Computed values

Task: estimate the LDA (VWN) result for tetragonal NpFe<sub>2</sub>Si<sub>2</sub> (I4/mmm, #139) (+3% biaxial strain in the (001) plane).
Answer: net magnetization 0.56 μB/atom

Task: estimate the PBEsol result for KAlSe2 (I4/mcm) (+2.4% biaxial strain in the (001) plane).
Answer: computed bandgap energy 2.80 eV

Task: estimate the HSE06 result for MgGa2Se3Te (C2).
Answer: ΔH<sub>f</sub> -0.83 eV per atom

Task: estimate the LDA result for triclinic C<sub>10</sub>H<sub>8</sub>N<sub>2</sub>S (P-1, #2) (at 1.5 GPa).
Answer: volume per atom 8.5 Å3/atom
In the lab, C10H8N2S (P-1) at ambient pressure shows a volume of 10.49 Å³/atom (120 K, diffraction).

Q: What does PBEsol give for tetragonal Co<sub>2</sub>CuAl (P4/mmm, #123) (on the lattice of Ru2CuAl)?
A: The elastic constant C<sub>12</sub> is -11.13 GPa, the elastic constant C<sub>13</sub> is 78.33 GPa, the elastic constant C<sub>33</sub> is 85.78 GPa, the elastic constant C<sub>44</sub> is 102.0 GPa, the largest atomic spin magnetic moment is 0.791 μB and the Poisson's ratio from the Hill-averaged bulk and shear moduli is 0.287.

Q: What does SCAN give for rhombohedral Ti<sub>2</sub>PtNiGe<sub>2</sub> (R3m, #160)?
A: The ΔH<sub>f</sub> is -0.99 eV per atom.

Q: What does r2SCAN give for tetragonal Rh<sub>3</sub>Cu<sub>5</sub> (I-4m2, #119) (remark: doubtful: it includes the strain energy of another functional's geometry)?
A: The ΔH<sub>f</sub> is 0.06 eV per atom.

Task: estimate the r2SCAN+D3(BJ) result for monoclinic VSSe (Cm, #8).
Answer: volume per atom 18.8 Å3/atom

Q: What does PBEsol give for tetragonal MnNi<sub>2</sub>Ga<sub>3</sub> (P4/mmm, #123) (on the lattice of MnNi2Al3)?
A: The elastic constant C<sub>33</sub> is 189.2 GPa, the elastic constant C<sub>44</sub> is 106.0 GPa, the largest atomic spin magnetic moment is 2.190 μB, the Poisson's ratio from the Hill-averaged bulk and shear moduli is 0.349, the v<sub>L</sub> (polycrystal) is 5.297 km s⁻¹ and the transverse sound velocity v<sub>t</sub> of the polycrystalline aggregate is 2.549 km s⁻¹.

Q: What does BLYP give for tetragonal ZrRh<sub>6</sub>Al (P4/mmm, #123)?
A: The computed bandgap energy is 0.00 eV.

Task: estimate the HSE06 result for trigonal ScAlSi<sub>2</sub> (P-3m1, #164) (remark: doubtful: the k-mesh, or the interpolation on it, may be too coarse).
Answer: average DOS within approximately ±0.2 eV of the Fermi level 0.196 states/eV per atom

Task: estimate the r2SCAN result for monoclinic Ga<sub>2</sub>AlP<sub>3</sub> (Cm, #8) (+2% biaxial strain in the (010) plane).
Answer: cell length a 14.61 Å, cell parameter along the b axis 3.810 Å, c-axis lattice parameter 9.383 Å, crystallographic density D<sub>x</sub> 3.428 g/cm3, average nearest-neighbor distance 2.374 Å and smallest first-neighbour distance of aluminum 2.372 Å

Q: What does SOGGA11 give for SrPd5Ga2 (Immm) (+2.4% biaxial strain in the (100) plane, other dimensions held)?
A: The average DOS within approximately ±0.2 eV of the Fermi level is 0.311 states/eV per atom.

Q: What does rVV10 give for CS14 (R-3m) (at 2 GPa)?
A: The computed E<sub>g</sub> (direct) is 2.203 eV.

Q: What does PBEsol give for rhombohedral Mn<sub>2</sub>Fe<sub>3</sub>Pt<sub>3</sub> (R3m, #160) (at 12 GPa) (remark: doubtful: the cells may be in different spin or electronic states, so their differences needn't come from the stated change)?
A: The relative volume change is -10.22 %.

Task: estimate the HISS result for tetragonal TiAg<sub>2</sub>Al (P4/mmm, #123).
Answer: volume per atom 16.9 Å3/atom

Task: estimate the r2SCAN result for wurtzite cadmium selenide (+1.2% uniaxial strain along [1-100]).
Answer: volume per atom 29.0 Å3/atom
In the lab, unstrained CdSe (P63mc) shows a volume of 28.05 Å³/atom (diffraction).

Q: What does HSE06 give for BaCaSr2Zn2Bi4 (Cm) (+3% biaxial strain in the (001) plane, other dimensions held)?
A: The computed bandgap energy is 0.17 eV.

Q: What does r2SCAN give for orthorhombic Cu<sub>2</sub>In<sub>3</sub>Sn (Cmmm, #65)?
A: The ΔH<sub>f</sub> is 0.21 eV per atom.

Q: What does r2SCAN+rVV10 give for triclinic NaSeO<sub>4</sub> (P-1, #2) (remark: doubtful)?
A: The hole effective mass m<sub>h</sub>* harmonically averaged over directions is 8.318 m_0.

Task: estimate the HSE06@PBE result for rhombohedral RbYO<sub>2</sub> (R-3m, #166) (+2.25% shear strain between [11-20] and [1-100]).
Answer: computed bandgap energy 5.27 eV

Q: What does PBEsol give for Hf3ZrO8 (P-4m2) (-3% biaxial strain in the (001) plane)?
A: The volume per atom is 10.4 Å3/atom.

Q: What does PBEsol+U+SOC give for URu2Si2 (I4/mmm) (remark: not the ground state)?
A: The average DOS within approximately ±0.2 eV of the Fermi level is 1.135 states/eV per atom, the largest atomic spin magnetic moment is 1.290 μB and the maximum absolute local orbital moment is 2.008 μB.
In experiments on it, the ordered moment is 0.03 μB (for U, approximate saturation moment).

Q: What does LDA+U give for tetragonal iron monophosphide (FeP) (I4/mmm, #139)?
A: The net magnetization is 0.00 μB/atom.